CdZnTe2 (space group R3m), (11-20) surface, 6.6 Å film by RPBE → IP 5.11 eV
In<sub>3</sub>PAsSb (100) (space group Imm2), 11.1 Å film by RPBE → IP 4.57 eV
In2Ga4Se3S3 (space group Cm), sheet, 2 layers by HSE06@PBE (remark: doubtful) → IP 6.27 eV
GaAl<sub>2</sub>AsSb<sub>2</sub> (100) (space group Imm2), 6.4 Å film by PBE+D3(BJ) → IP 4.96 eV
ordered Mg<sub>0.8</sub>Cd<sub>0.2</sub>O (010) (space group Immm), 4.3 Å film by DFT (LDA) → IP 5.40 eV
GeSb<sub>2</sub>STe<sub>3</sub> (space group R3m), sheet, 1 layer by rev-vdW-DF2 (remark: doubtful) → IP 5.42 eV
CdSnO<sub>3</sub>, (0001) film, about 15 Å thick (on the ordered crystal's own axes), with Sr for the outermost Cd by DFT (LDA) → IP 3.48 eV
Na<sub>2</sub>PtH<sub>6</sub> (111) (space group Fm-3m), 12.5 Å film by DFT (LDA) → IP 5.80 eV
HfPtSSe<sub>3</sub> (space group Pm), sheet, 1 layer by DFT (LDA) (remark: doubtful) → IP 5.61 eV
ordered Sn<sub>0.5</sub>Ge<sub>0.5</sub>O<sub>2</sub> (010) (space group P2<sub>1</sub>/c), 7.0 Å film by PW91 → IP 8.15 eV
Mg2HgZn2Te5 (space group R3m), (11-20) surface, 6.8 Å film by DFT-PBE → IP 5.36 eV
Al<sub>3</sub>B<sub>2</sub>P<sub>2</sub>As<sub>3</sub> (11-20) (space group R3m), 7.5 Å film by DFT-PBE → IP 5.22 eV
ordered Sc<sub>0.8</sub>Al<sub>0.2</sub>N (110) (space group I4/mmm), 8.9 Å film by DFT (LDA) → IP 3.68 eV
C, substitutional silicon atom (Si<sub>C</sub>) in a sheet, 1 in 32 by PBEsol+D3 (remark: doubtful) → IP 4.35 eV
CuPt-ordered InGaSb2 (space group R3m), (11-20) surface, 6.8 Å film by DFT-PBE → IP 4.61 eV
Sr<sub>2</sub>ZrTiO<sub>6</sub> (100) (space group I4/m), 11.2 Å film by RPBE → IP 6.03 eV
InAs, (110) film, about 9 Å thick, with P for the outermost As by PBE+D3(BJ) → IP 5.09 eV
HfZrS<sub>3</sub>Se (space group Pm), sheet, 2 layers by PBE+D3(BJ) → IP 5.98 eV
Y<sub>2</sub>O<sub>3</sub> (010) (space group Pccn), 6.1 Å film by DFT-r2SCAN → IP 5.95 eV
Hf<sub>2</sub>ZrS<sub>4</sub>Te<sub>2</sub> (space group C2/m), sheet, 1 layer by PBE+D3(BJ) → IP 5.47 eV
GeAsSe, sheet by PBE+D3(BJ) → IP 5.64 eV
baddeleyite-type TiO<sub>2</sub> (001) (space group P2<sub>1</sub>/c), 4.9 Å film by DFT-PBE → IP 7.45 eV; vs experiment: TiO2 (P42/mnm): ionisation energy 7.36 eV (single crystal, (001) face, photoelectron spectroscopy)
AgCl (10-10) (space group P6<sub>3</sub>mc), 7.3 Å film by DFT-PBEsol → IP 6.17 eV; vs experiment: AgCl (Fm-3m): ionisation energy 6 eV (photoemission threshold)
ordered GeSe<sub>0.5</sub>S<sub>0.5</sub> (space group Pmc2<sub>1</sub>), sheet, 3 layers by DFT (LDA) (remark: doubtful) → IP 4.69 eV; vs experiment: GeSe0.5S0.5 (alloy, Pnma): ionisation energy 5.6 eV (XPS)
ordered AlP<sub>0.5</sub>As<sub>0.5</sub> (010) (space group Cm), 4.0 Å film by DFT-PBE → IP 5.82 eV
GeSi2N4 (space group P21/m), (010) surface, 6.0 Å film by HSE06@PBE → IP 7.03 eV
In2GaAs3, (11-20) film, about 11 Å thick ({110} on the underlying cubic axes), with Sb for the outermost As by optB86b-vdW → IP 4.82 eV
NaCl-type SrTe (110), 7.0 Å film by vdW-DF → IP 3.43 eV
NaCl-type CaS (001), 8.5 Å film by DFT-PBE → IP 4.66 eV
ScAlO<sub>3</sub> (11-20) (space group R3c), 10.1 Å film by RPBE → IP 6.47 eV
InGaAlN3 (space group P3m1), (11-20) surface, 4.9 Å film by DFT-PBEsol → IP 5.19 eV
Cs<sub>2</sub>O (001) (space group Pnnm), 8.4 Å film by HSEsol → IP 1.95 eV